* BiFeBr₄ (space group P4/nnc): r2SCAN meta-GGA average volume per atom 34.1 Å3/atom
* ZnTiTeO₆ (space group P312): r2SCAN meta-GGA average volume per atom 11.1 Å3/atom
* CaCdW2O8 (space group I-4): r2SCAN meta-GGA average volume per atom 12.7 Å3/atom
* Pt₄CuAl (space group Cmmm): DFT (PBEsol) average volume per atom 14.1 Å3/atom
* Pb₂HgCrO₆ (space group P1̄): r²SCAN+rVV10 average volume per atom 16.4 Å3/atom [experiment: volume 16.56 Å³/atom (293 K, diffraction)]
* LiMoO₂ (space group Fd3̄m): r²SCAN+U average volume per atom 10.2 Å3/atom
* Hf₃ZrO (space group Cm): r2SCAN meta-GGA average volume per atom 18.6 Å3/atom
* Na₁₈MnV₅Cl₃₆ (space group P2): HSE06 hybrid DFT average volume per atom 26.1 Å3/atom
* Y2MgNiO6 (space group P21/c): r2SCAN meta-GGA average volume per atom 10.7 Å3/atom
* Ta₃Ni₄Be₂Si₂ (space group Immm): r2SCAN meta-GGA average volume per atom 12.2 Å3/atom
* Y₂Zr₄C₃N₃ (space group P3m1): r2SCAN meta-GGA average volume per atom 13.4 Å3/atom
* Co₃IrPd₄ (space group P4mm): r2SCAN meta-GGA average volume per atom 13.5 Å3/atom
* half-Heusler TiCoSn: r2SCAN meta-GGA average volume per atom 17.4 Å3/atom [experiment: volume 17.97 Å³/atom (diffraction)]
* Ba3FeW2O12 (space group C2/c): r²SCAN+U average volume per atom 16.4 Å3/atom
* NaHg₂InS₄ (space group I4̄): r²SCAN+rVV10 average volume per atom 25.9 Å3/atom
* ordered K₀.₅Na₀.₅F (space group P6₃/mmc): r²SCAN+rVV10 average volume per atom 14.9 Å3/atom
* Lu11CuTa4O28 (space group P1): r²SCANh average volume per atom 12.5 Å3/atom
* Ba₂Sr₂HfZr₃O₁₂ (space group P2₁): r2SCAN meta-GGA average volume per atom 14.3 Å3/atom
* ScHfGe₄ (space group C2/m): r2SCAN meta-GGA average volume per atom 18.0 Å3/atom
* Ba₂SrFe₂TiO₈ (space group P4/mmm): r²SCAN+U average volume per atom 13.2 Å3/atom
* delafossite CuCoO₂ (space group R3̄m), spin-restricted: r²SCAN+U average volume per atom 9.8 Å3/atom [experiment: CuCoO2 (R-3m): volume 10.05 Å³/atom (diffraction)]
* K2MgSe2 (space group Ibam): r²SCAN+rVV10 average volume per atom 30.4 Å3/atom
* KHf₇NbC₂N₈ (space group Pm): r2SCAN meta-GGA average volume per atom 13.9 Å3/atom
* Be₁₁Al₂Si₁₁P₂₄ (space group C2): LAK average volume per atom 17.2 Å3/atom